Computed values

We ran PBEsol on ordered Ge0.25Si0.75 (P-4m2, tetragonal) (-1.5% equibiaxial strain in (001)) (remark: without LO-TO splitting) and found that its top zone-centre optical mode is 495 cm-1. As measured, Ge0.25Si0.75 (diamond-type random alloy, Fd-3m) has a highest zone-centre phonon of 502 cm⁻¹ (film, 300 K, Raman scattering).
We ran PBEsol on GaIn3NSb3 (Pm, monoclinic) and found that its mean atomic volume is 27 A^3/atom.
We ran HISS on gallium tantalate (GaTaO4) (Cmmm, orthorhombic) and found that its calculated minimum direct energy gap is 4.554 eV, its directionally averaged hole effective mass (harmonic mean) is 1.593 mₑ, its polycrystalline shear modulus in the Voigt-Reuss-Hill approximation is 119.8 GPa, its VRH Young's modulus is 307.6 GPa, its Poisson's ratio (Voigt–Reuss–Hill average) is 0.283 and its longitudinal sound velocity vl (polycrystalline) is 6.984 km s⁻¹.
When chalcopyrite-type CuN2P (under uniaxial strain of +2.4% in the [001] direction) is calculated with DSH, the calculated electronic band gap is 4.1 eV.
When PtSnSr (P4/nmm, tetragonal) is calculated with r2SCAN, the product of resistivity and electron mean free path along the c direction is 44.88 10⁻¹⁶ Ω m².
When ZrB (Cmcm) is calculated with BEEF-vdW, the calculated electronic band gap is 0.0 eV. Experiment gives ZrB (cubic, Fm-3m) a band gap of 0 eV (a metal, no gap).
We ran HISS on Hf2NPd (P63/mmc, hexagonal) and found that its calculated electronic band gap is 0.0 eV.
We ran TM on Al6CuPt2 (P-3m1, trigonal) and found that its mean atomic volume is 17 A^3/atom.
We ran HSE06 on CsF5RbSb (Amm2, orthorhombic) (+1.6% equibiaxial strain in (100)) and found that its calculated minimum direct energy gap is 6.154 eV.
When Co2AgAl2 (C2/m) is calculated with SevenNet-0 (machine-learned potential), the mean atomic volume is 14 A^3/atom.
We ran MS2 on PTe2Y3 (P-3m1, trigonal) and found that its mean atomic volume is 27 A^3/atom.
We ran HSE06 on BaLa2Se3 (P-3m1, trigonal) (applied [11-20]–[0001] shear of +1.2%) and found that its calculated electronic band gap is 0.0 eV.
When O4Si3 (P21/c, monoclinic) is calculated with r2SCAN+rVV10, the lowest Γ-point phonon frequency excluding acoustic modes (imaginary reported as negative) is 95.66 cm-1.
When BaGe2RhSi (Fmm2, orthorhombic) is calculated with HSE06, the mean atomic volume is 20 A^3/atom.
When NiPt2Ti (P4/mmm, tetragonal) is calculated with r2SCAN, the lowest Γ-point phonon frequency excluding acoustic modes (imaginary reported as negative) is 91.04 cm-1.
We ran rev-vdW-DF2 on BiInTe2 (R-3m, rhombohedral) and found that its mean atomic volume is 35 A^3/atom.
We ran PBEsol on YCdIn2 (C2/m) and found that its mean atomic volume is 23 A^3/atom.
We ran optB88-vdW on FePtRhV (Pmmm, orthorhombic) (under uniaxial strain of +0.5% in the [001] direction) (remark: doubtful) and found that its net magnetization is 0.4 Bohr magnetons per atom.
When Ba2AgCu (R3m) is calculated with r2SCAN, the unit-cell parameter a is 4.637 Å, the c-axis lattice parameter is 25.12 Å, the ρ_calc is 4.749 g/cm3 and the average nearest-neighbour interatomic distance is 3.042 Å.
When C3NbTaTi2 (R3m, rhombohedral) is calculated with rev-vdW-DF2, the density of electronic states g(E) within roughly 0.2 eV on either side of the Fermi level is 0.497 states/eV per atom.
When HfPt4S10 (C2/m, monoclinic) (lattice parameters set to HfSn4S10 values) is calculated with rVV10 (remark: without LO-TO splitting), the top zone-centre optical mode is 312 cm-1.
We ran PET-OMat-S (machine-learned potential) on TiRu5Si4 (P4/mmm) and found that its elastic stiffness constant C44 is 76.28 GPa, its Poisson's ratio (Voigt–Reuss–Hill average) is 0.313, its longitudinal sound velocity vl (polycrystalline) is 6.612 km s⁻¹, its polycrystalline transverse sound velocity is 3.453 km s⁻¹ and its θD from elastic constants is 488.8 K.
When As3GeHg2PSn (P1, triclinic) is calculated with PBEsol, the B0 is 60 GPa.
When CsHgNaTe2 (I-4m2, tetragonal) is calculated with mBJ, the directionally averaged hole effective mass (harmonic mean) is 0.456 mₑ.